Ti3TaCo4Al4 (Pmm2) by r2SCAN-L -> D(E) averaged from about 0.4 eV below to about 0.4 eV above EF 0.982 states/eV per atom
V2Pt3S4Se6 (P3m1), +0.75% equibiaxial strain in (0001) by HSE06+D3(BJ) -> maximum spin magnetic moment on a single atom 1.391 μ_B
manganese(II) telluride (P6_3/mmc) by TM (remark: not the ground state) -> D(E) averaged from about 0.2 eV below to about 0.2 eV above EF 0.639 states/eV per atom, mean Fermi velocity ⟨vF⟩ 4.387 10⁵ m/s, spin polarisation in the vicinity of the Fermi level -6.71 %, maximum spin magnetic moment on a single atom 3.830 μ_B; vs measured: ordered moment 4.62 μB (for Mn, at 2 K, by neutron diffraction, on a single crystal)
Au2CuSb (P4/mmm) by MS0 -> cell volume per atom 18 Å³ per atom
C15 LaOs2 (Fd-3m) by PET-OMat-S (machine-learned potential) -> cell volume per atom 19 Å³ per atom; vs measured: volume 19.29 Å³/atom (diffraction)
TaV2Ge2 (P4/mbm), uniaxially strained by +2% along [100] by PBEsol -> cell volume per atom 15 Å³ per atom
InB2 (P6/mmm) by r2SCAN (remark: doubtful) -> index of refraction at 589 nm 0.396
Zr2Ag2Ga3Sn (Fmmm) by HSE06 -> calculated band gap Eg 0.0 eV
ScHfCoZn (P4mm), nonmagnetic calculation by r2SCAN -> D(E) averaged from about 0.4 eV below to about 0.4 eV above EF 0.698 states/eV per atom
MgV2O2F8 (C2/m), (001) biaxial strain, ε∥ = +2%, ε⊥ = 0 by HSE06+D3 -> calculated minimum direct band gap 5.497 eV, energy relative to the unstrained structure 2.200 meV/atom, average in-plane stress (σxx + σyy)/2 (tensile > 0) 1.706 GPa
Au7Cu (Fmmm) by HSE12 -> calculated band gap Eg 0.0 eV
Pt10InPb (Pmmm) by PBEsol (remark: without LO-TO splitting) -> highest optical phonon frequency at Γ 188 cm^-1
Cr7Ge (Pm-3), (111) biaxial strain, ε∥ = +2%, ε⊥ = 0 by PET-OMat-S (machine-learned potential) -> energy relative to the unstrained structure 13.55 meV/atom, average in-plane stress (σxx + σyy)/2 (tensile > 0) 8.750 GPa
Sc3Hf3MnTeSe (P-6), ferromagnetically ordered by PBEsol -> cell length a 7.567 Å, unit cell dimension c 3.561 Å, density 8.763 g/cm3, average distance from each atom to its closest neighbor 2.723 Å
CoPtNi5 (R3m) by EAM (force field) -> elastic stiffness constant C44 62.23 GPa, ν_VRH 0.329, longitudinal sound speed in the polycrystalline material 4.896 km s⁻¹, shear sound speed (polycrystalline) 2.470 km s⁻¹, Debye characteristic temperature from elastic data 365.6 K
GeBi2S2Te2 (Pmm2) by B3LYP -> cell volume per atom 34 Å³ per atom
YFe2Ge2 (I4/mmm) by MGGAC -> calculated band gap Eg 0.0 eV; vs measured: band gap 0 eV (a metal, no gap)
GeIn2Te4 (I-4m2) by LDA (remark: doubtful: it includes the strain energy of another functional's geometry) -> E_f -0.1 eV/atom
HfPo (P6_3/mmc) by r2SCAN -> cell volume per atom 26 Å³ per atom; vs measured: volume 23.95 Å³/atom (diffraction)
Ni6CoSi7 (P4/mmm), -1.5% biaxial strain in the (100) plane by HSE06 (remark: doubtful) -> energy relative to the unstrained structure 0.768 meV/atom
lead borophosphate (P3_221) by PBEsol -> E_f -2.1 eV/atom
Si3C2Sn (P3m1), (0001) biaxial strain, ε∥ = +1.5%, ε⊥ = 0 by BEEF-vdW -> D(E) averaged from about 0.4 eV below to about 0.4 eV above EF 0.104 states/eV per atom, energy relative to the unstrained structure 5.858 meV/atom, average in-plane stress (σxx + σyy)/2 (tensile > 0) 3.913 GPa
C6HBr2N3O6 (C2), at a pressure of 1.5 GPa by r2SCAN+D3(BJ) -> lowest zone-centre optic mode frequency (negative when imaginary) 50.02 cm^-1
CSe2 (P42/mnm), at 1.5 GPa by HSE06+D3 -> calculated band gap Eg 2.6 eV
SrCaSe4 (P4/mmm) by BEEF-vdW -> D(E) averaged from about 0.4 eV below to about 0.4 eV above EF 0.371 states/eV per atom
CdZn7 (Fm-3m) by r2SCAN -> average distance from each atom to its closest neighbor 2.794 Å, cell length a 7.903 Å, mean distance d_avg of the 12 nearest atoms from the Zn site 2.794 Å
Pb3Sn2HgS6 (C2/m) by HSE06 -> E_f -0.4 eV/atom
HfFe2Al (Fm-3m), uniaxially strained by +1% along [110] by HISS -> calculated band gap Eg 0.0 eV
MnRhCoGe (F-43m) by HSE06 -> elastic stiffness constant C44 104.2 GPa, maximum spin magnetic moment on a single atom 3.956 μ_B, ν_VRH 0.295, longitudinal sound speed in the polycrystalline material 5.364 km s⁻¹, shear sound speed (polycrystalline) 2.894 km s⁻¹, Debye characteristic temperature from elastic data 407.6 K
Ti2Fe (I4/mmm) by WC -> D(E) averaged from about 0.2 eV below to about 0.2 eV above EF 1.219 states/eV per atom, mean Fermi velocity ⟨vF⟩ 2.407 10⁵ m/s
VSeTe (P-3m1), on the lattice of MoSeTe by r2SCAN+D3(BJ) -> average distance from each atom to its closest neighbor 2.591 Å, mean distance d_avg of the 6 nearest atoms from the V site 2.591 Å
MgY2Zn2Cd2 (P-1), P-1 order with 29% unlike pairs by HSE03 -> calculated band gap Eg 0.0 eV